DFT results

At the GGA-PBEsol level, CaMg2Sb2 [P-3m1] (biaxial ε∥ = +2.4%, (10-10) plane) shows a V/N of 28.7 Å³ per atom. In the lab, unstrained CaMg2Sb2 (P-3m1) shows a volume of 28.51 Å³/atom (diffraction).

According to GGA-PBEsol, Fe3Co10Pt [P3m1] (biaxial ε∥ = +1%, (0001) plane) has a V/N of 11.2 Å³ per atom.

At the rev-vdW-DF2 level, alpha-tin monoxide [P4/nmm] (biaxial ε∥ = +2.4%, (001) plane) shows a V/N of 18.4 Å³ per atom. In the lab, unstrained SnO (P4/nmm) shows a volume of 17.46 Å³/atom (diffraction).

At the LDA level, Ga2Al3Sb5 [R3m] shows a V/N of 28.4 Å³ per atom.

According to GGA-PBE, GeSi3O8 [C2/m] has a V/N of 8.5 Å³ per atom.

At the r2SCAN+D3(BJ) level, PtTe [R-3m] (biaxial ε∥ = -1.2%, (10-10) plane) shows a V/N of 22.5 Å³ per atom. In experiments on unstrained PtTe (R-3m), the volume is 22.65 Å³/atom (diffraction).

According to GGA-PBE, hexagonal-diamond germanium has a V/N of 23.8 Å³ per atom. As measured, Ge (Fd-3m) has a volume of 22.64 Å³/atom (298 K, diffraction).

At the SevenNet-l3i5 (machine-learned potential) level, C14 ZrOs2 (pressurized to 4.5 GPa) shows a V/N of 16.8 Å³ per atom. Measurements on ZrOs2 (P63/mmc) at ambient pressure find a volume of 16.57 Å³/atom (diffraction).

At the GGA-PBEsol level, Li4MgGeO4 [C2/m] (pressurized to 2.5 GPa) shows a V/N of 9.0 Å³ per atom.

At the GGA-PBEsol level, TiCrC2 [R-3m] shows a V/N of 8.9 Å³ per atom.

At the r²SCAN level, ZrTiMo2Si4 [Pmm2] (+1% [001] uniaxial strain) shows a V/N of 15.8 Å³ per atom.

At the GGA-PBEsol level, Ti3Al [P63/mmc] (-1.5% biaxial strain in the (0001) plane) shows a V/N of 15.7 Å³ per atom. When unstrained Ti3Al (P63/mmc) is measured, the volume is 16.72 Å³/atom (300 K, diffraction).

At the r2SCAN+rVV10 level, Ga4N3Sb [P3m1] (at 0.5 GPa) shows a V/N of 15.1 Å³ per atom.

According to GGA-PBEsol, Pt8Ge3Si [Pmm2] has a V/N of 15.2 Å³ per atom.

According to GGA-PBEsol, BaSrZrSnO6 [F-43m] (biaxial ε∥ = -1.2%, (001) plane) has a V/N of 13.8 Å³ per atom.

At the GGA-PBEsol level, sodium scandium tetrafluoride [P-6] (biaxial ε∥ = +1%, (11-20) plane) shows a V/N of 10.7 Å³ per atom. Measurements on unstrained NaScF4 (P31) find a volume of 12.50 Å³/atom (293 K, diffraction).

At the GGA-PBEsol level, Li2La2Ti3O10 [I4/mmm] (+0.75% biaxial strain in the (110) plane) shows a V/N of 11.5 Å³ per atom.

At the GGA-PBEsol level, WRe3B8 [Imm2] (+1.2% biaxial strain in the (001) plane) shows a V/N of 9.3 Å³ per atom.

According to rigid-ion Morse (force field), Ca2TiSnO6 [P4/mmm] (pressurized to 6 GPa) has a V/N of 11.8 Å³ per atom.

At the GGA-PBE level, Cu2Ag5In3 [Pm] (pressurized to 6 GPa) shows a V/N of 17.8 Å³ per atom.

At the EAM (force field) level, PtAgCuAl [Pmmm] (+2.4% [001] uniaxial strain) (remark: doubtful: it relaxed to a cell whose proportions differ from the given one's by over 8%) shows a V/N of 14.7 Å³ per atom.

According to GGA-PBE, SnSi3 [R3m] (-3% [0001] uniaxial strain) has a V/N of 23.6 Å³ per atom.

At the GGA-PBE level, ZrCrCN [R3m] (pressurized to 5 GPa) shows a V/N of 10.6 Å³ per atom.

According to GGA-PBE, PtNi6 [R-3m] (moments aligned ferromagnetically) has a V/N of 11.8 Å³ per atom.

At the AM05 level, Li4Tl2CS [R-3m] shows a V/N of 18.2 Å³ per atom.

According to GGA-PBEsol, Fe5Mn4Pt [P4/mmm] has a V/N of 11.2 Å³ per atom.

According to AM05, MgBi2HfO6 [R3] has a V/N of 13.5 Å³ per atom.

According to PET-MAD-S 1.6 (machine-learned potential), Li2In3Sn2Pb [Pmmm] (+1.5% biaxial strain in the (001) plane) has a V/N of 24.6 Å³ per atom.

At the MACE-MPA-0 (machine-learned potential) level, NiMoP [P-62m] shows a V/N of 12.9 Å³ per atom. Experimentally, it has a volume of 12.24 Å³/atom (diffraction).

At the GGA-PBEsol level, FePtB2 [I-4m2] shows a V/N of 9.2 Å³ per atom.

At the SevenNet-l3i5 (machine-learned potential) level, Th3Si2 [P4/mbm] (biaxial ε∥ = -1%, (100) plane) shows a V/N of 25.4 Å³ per atom. Experimentally, unstrained Th3Si2 (P4/mbm) has a volume of 25.50 Å³/atom (diffraction).

According to SevenNet-l3i5 (machine-learned potential), W6MoN7 [Cm] (+0.5% [010] uniaxial strain) has a V/N of 10.4 Å³ per atom.